formula & symmetry & case & theory & result & experiment \\
\hline
Sr2LuInTe4 & #10 & - & v2-sregTM & reflectance at 589 nm 32.11 %; refractive index at 589 nm 3.494; extinction coefficient at 589 nm 0.623; refractive index at 193 nm 0.993; extinction coefficient at 193 nm 1.918 & - \\
RbCrSe2O8 & P-3 & spins up-up-down & TASK & net moment 0.08 μB/atom & - \\
Hf4Mn & #72 & -0.5% biaxial strain in the (001) plane & PBEsol & net moment 0.10 μB/atom & - \\
ZrCuSn & #62 & - & PBEsol & lattice constant a 6.616 Å; lattice constant b 4.315 Å; lattice constant c 7.650 Å; density 8.318 g/cm³; mean distance to the nearest neighbour 2.673 Å & a = 6.628 Å (experimental cell quoted from ICSD 190123, on the paper's own axes) \\
GeSSe & #24 & - & PET-OMAD-S (machine-learned potential) & volume 24.9 Å³/atom & - \\
SrRuCuZn & #160 & - & HSE06 & lowest optical phonon at the zone centre (negative if imaginary) 60.90 cm⁻¹ & - \\
Ba4Ge & I4/m & - & PBEsol & lowest optical phonon at the zone centre (negative if imaginary) 42.61 cm⁻¹ & - \\
LaLiCdAs2 & #156 & -1.5% biaxial strain in the (0001) plane & HSE06 & strain normal to the (0001) plane 1.017 % & - \\